Computed values

SrCaTa2O6 (P4/mmm) by DFT (PBE) (remark: without LO-TO splitting) → maximum zone-center phonon frequency (no LO-TO splitting) 674 cm^-1
NiAg3 (P4/mmm) by r2SCAN meta-GGA → average Fermi velocity 5.787 10⁵ m/s
Ti3Co3Ge2Si (P-62m) by DFT (PBE) (remark: doubtful: it includes the strain energy of another functional's geometry) → E_form -0.62 eV/atom
rock-salt TaC by DFT (PBE) → volume 11.2 Å^3/atom; vs measured: volume = 11.04 Å³/atom (diffraction)
hexagonal close-packed La, +3% biaxial strain parallel to (0001) by DFT-LDA → strain component in the direction normal to (0001) -2.551 %
In5PAs4 (I-4), uniaxial [100] strain of -3% by DFT (PBE) → volume 28.9 Å^3/atom
EuSr2AlBi3 (Cmce) by PBE+U → magnetic moment 0.00 μ_B/atom
NaSbO3 (R3c) by DFT (PBE) → electron band mass 0.57 m_e
CsGaSeTe (Fmmm) by DFT (PBEsol) → E_form -0.88 eV/atom
ZrHfPtSe6 (R3) by mBJ → hole effective mass (harmonic mean over directions) 0.383 m_e
HfTiV2O8 (C222) by DFT (PBEsol) → magnetic moment 0.16 μ_B/atom
Pb2ZrSnO6 (P4mm) by DFT (PBE) → volume 14.8 Å^3/atom
InS (P6_3/mmc) by r2SCAN meta-GGA → volume 22.5 Å^3/atom; vs measured: InS (Pnnm): volume = 23.29 Å³/atom (diffraction)
BaGa2H2 (P-3m1), uniaxial [0001] strain of +3% by DFT (PBEsol) (remark: without LO-TO splitting) → maximum zone-center phonon frequency (no LO-TO splitting) 1400 cm^-1
CoAgCu2 (R-3m) by EAM (force field) → Voigt–Reuss–Hill shear modulus 33.95 GPa, Young's modulus E in the Hill approximation 93.32 GPa, C11 177.5 GPa, C12 97.50 GPa, C13 85.77 GPa, C33 226.1 GPa
Hf2TiCN2 (P3m1) by DFT (PBE) → DOS near EF (about ±0.2 eV) 0.305 states/eV per atom
Zn2InGaO5 (P6_3/mmc), +3% biaxial strain parallel to (0001) by PET-OMat-S (machine-learned potential) → ΔE vs. the undeformed cell 14.85 meV per atom, mean biaxial stress (tension positive) 6.109 GPa
perovskite KMgF3 (Pm-3m) by r²SCAN+D3(BJ)-ATM → volume 12.5 Å^3/atom; vs measured: volume = 12.70 Å³/atom (diffraction)
RuCoSi4 (P4/mmm) by PET-OMat-S (machine-learned potential) → C44 72.77 GPa
ReSSe, isolated sheet by DFT (PBE) → mean nearest-neighbour (NN) spacing 2.452 Å, vertical height h between the lowest and highest atoms 3.420 Å, lattice parameter a 3.134 Å, average of the 6 shortest interatomic distances from the Re site 2.493 Å
CaCu5-type LaCo5 by rSCAN → volume 14.6 Å^3/atom; vs measured: volume = 14.96 Å³/atom (diffraction)
HfV (Pm-3m) by MACE-MPA-0 (machine-learned potential) (remark: not the ground state) → volume 18.1 Å^3/atom
VNbCSi (R3m), -0.5% biaxial strain parallel to (0001) by DFT-LDA → DOS near EF (about ±0.2 eV) 0.927 states/eV per atom, average Fermi velocity 3.385 10⁵ m/s
La2Pd3IrGe4 (P4mm) by WC → DOS near EF (about ±0.2 eV) 0.595 states/eV per atom
Co2Si (Fm-3m), spins ferromagnetic by DFT (PBE) (remark: doubtful) → DOS near EF (about ±0.4 eV) 1.260 states/eV per atom, spin polarization around the Fermi energy -25.36 %
CaSrSn2O6 (P4/mmm), at 12 GPa by PET-OMAD-S (machine-learned potential) (remark: without LO-TO splitting) → maximum zone-center phonon frequency (no LO-TO splitting) 895 cm^-1
Pb2NCl (R-3m) by DFT (PBE) → DOS near EF (about ±0.2 eV) 0.114 states/eV per atom
rhombohedral GeSe (R3m) by DFT (PBE) → C33 35.09 GPa, C44 27.47 GPa, Poisson's ratio (Voigt–Reuss–Hill average) 0.222, longitudinal wave velocity of the polycrystalline aggregate 3.614 km s⁻¹, aggregate shear-wave velocity VS 2.161 km s⁻¹, Debye temperature from elastic constants 247.5 K
antiperovskite Sr3SnO (Pm-3m) by r2SCAN meta-GGA → longitudinal wave velocity of the polycrystalline aggregate 4.597 km s⁻¹, aggregate shear-wave velocity VS 2.874 km s⁻¹, Debye temperature from elastic constants 312.8 K
rock-salt SnTe (Fm-3m) by r2SCAN meta-GGA → density 6.351 g/cm3, mean nearest-neighbour (NN) spacing 3.181 Å, lattice parameter a 6.363 Å, average of the 6 shortest interatomic distances from the Te site 3.181 Å; vs measured: density = 6.44 g/cm³, a = 6.31 Å (single crystal, single-crystal X-ray diffraction)
IrCo2 (P-3m1), at p = 20 GPa by DFT (PBE) (remark: not the ground state) → magnetic moment 1.01 μ_B/atom
RuIr4Co3 (P2), +2.25% [001]/[010] shear strain by PET-OMat-S (machine-learned potential) → ΔE vs. the undeformed cell 3.531 meV per atom, shear stress σs 3.799 GPa